Compound  Symmetry  System  Theory  Result  experimental value
orthorhombic GaSCl  Pmn21, no. 31  -  HSE06+D3  volume 23.2 Å³/atom  -
rhombohedral MgAl14O18(NO3)2(OH)6  R-3, no. 148  -  r2SCAN+rVV10  density 3.29 g/cm³; energy above competing phases 61 meV/atom; cohesive energy 5.62 eV/atom  -
In3GaS4  Pm  -  r2SCAN+rVV10  shear modulus 23 GPa; Young's modulus 57 GPa  -
cubic Au3TaTe4  P-43m, no. 215  -  r2SCAN+rVV10  formation energy -0.20 eV/atom  -
HgIn2Se2  P-3m1  -  r2SCAN with independent particles and HSE06's gap, at long wavelengths  long-wave birefringence by independent particles 0.317; long-wave refractive index by independent particles 2.87  -
Lu2Si2O7  C2/m  temperature: 300  HSE06  lattice thermal conductivity along c at 300 K by the Boltzmann equation in HSE06 9.76 W/(m K)  thermal conductivity 4.4 W/(m K) (295 K)
triclinic Gd2CuTiO6  P-1, no. 2  -  r2SCAN+U  volume 11.6 Å³/atom  -
monoclinic Mg3SeS2  Cc, no. 9  -  r²SCAN  lattice thermal conductivity in its best direction at 300 K by the Boltzmann equation in r2SCAN 14.74 W/(m K)  -